DFT results

crystal & space group & system & functional & remark & result & experiment \\
\hline
Gd₂CuAgGe₂ & No. 31 & - & r2SCAN & - & site magnetic moment (max.) 7.09 μB; spontaneous magnetization 0.00 T; spin polarization ratio at the Fermi energy (absolute value) 0.0 %; min(E_non-FM) − E_FM -3.3 meV per magnetic atom & - \\
MnFeO(PO₄) & No. 15 & - & r²SCAN+U & - & magnetic moment 0.00 μ_B/atom & - \\
As2O3 & Fdd2 & - & r²SCAN+rVV10, harmonic & - & lowest zone-center optical phonon frequency from r2SCAN (imaginary modes shown as negative) 10 cm-1; frequency of the top phonon branch at Γ at the r2SCAN level, ignoring LO-TO splitting 831 cm-1; ω_min at cell-doubling q-points (r2SCAN, negative if imaginary) 8 cm-1; ω_max (r2SCAN) 832 cm-1 & As2O3 (P21/c): highest zone-centre phonon = 814 cm⁻¹ (Raman) \\
YAuSn & No. 186 & compare: structure & LDA against the same structure & - & total energy in the local density approximation minus that of the lower structure in the attempt's report 28 meV/atom & - \\
RbMnTe₂ & No. 119 & - & r²SCAN+rVV10 & - & site magnetic moment (max.) 4.13 μB; spontaneous magnetization 0.34 T; spin polarization ratio at the Fermi energy (absolute value) 100 %; min(E_non-FM) − E_FM 30 meV per magnetic atom & - \\
RbKMg2F6 & Fm-3m & - & r2SCAN & - & electronic dielectric permittivity ε_el (r2SCAN meta-GGA) 2.08 & - \\
Ni₂ZnGeSi & No. 156 & - & r2SCAN & - & magnetic moment 0.00 μ_B/atom & - \\
Ti₂AlGe₂ & No. 59 & - & r2SCAN & - & magnetic moment 0.00 μ_B/atom & - \\
RbFeBeAs₂ & No. 131 & - & r²SCAN+rVV10 & - & crystallographic density D_x 4.62 g/cm³; E_compound − E_competing phases -21 meV/atom; cohesive energy of the solid 3.57 eV per atom & - \\
NaMn₄AsS₃ & No. 99 & - & r2SCAN & - & magnetic moment 0.00 μ_B/atom & - \\
KNiCoF₆ & No. 131 & - & r²SCAN+U fit to orders & - & width of the magnon spectrum from mapping the energies of magnetic orders onto a spin model 118 meV; Weiss constant from a fit to ordered spin states -553 K; magnon velocity from energy mapping 30.0 km/s; Néel temperature in the mean-field approximation from a fit to the energies of magnetic configurations 534 K & - \\
K₂BaO₂ & No. 15 & - & HSE06 & - & magnetic moment 0.00 μ_B/atom & - \\
NaMn₂AlO₆ & No. 63 & - & r²SCAN+rVV10 & - & formation energy from the elements -2.40 eV per atom & - \\
Eu₂HfO₄ & No. 139 & - & r²SCAN+rVV10 & - & formation energy from the elements -3.46 eV per atom & - \\
Fe₄Co₃Si & No. 229 & - & r2SCAN & - & magnetic moment 2.03 μ_B/atom & - \\
WNi4 & I4/m & - & r2SCAN & - & crystallographic density D_x 12.24 g/cm³; E_compound − E_competing phases -7 meV/atom; cohesive energy of the solid 5.38 eV per atom; DOS at the Fermi level 0.87 per eV per atom & - \\
CsAlI₄ & No. 82 & - & HSE06 & - & calculated band gap 4.59 eV & - \\
HfClF₃ & No. 62 & - & r2SCAN & - & calculated direct band gap 4.02 eV & - \\
CaRu₂Si & No. 166 & - & r2SCAN & - & volume 16.8 A^3/atom & - \\
Na₂CuF₄ & No. 139 & - & HSE06 & - & calculated direct band gap 2.11 eV & - \\
BaTiO₃ & No. 76 & - & PBE & - & volume 13.4 A^3/atom & BaTiO3 (R3m): volume = 12.83 Å³/atom (diffraction) \\
LaFeSb3 & Pbcm & - & r2SCAN & - & formation energy from the elements -0.55 eV per atom & - \\
TiClF₃ & No. 12 & - & r²SCAN+rVV10 & - & crystallographic density D_x 2.78 g/cm³; E_compound − E_competing phases 12 meV/atom; cohesive energy of the solid 4.98 eV per atom & - \\
Cs₃Mn₄F₁₆ & No. 2 & - & r²SCAN+U & the magnetic order is undecided & magnetic moment 0.65 μ_B/atom & - \\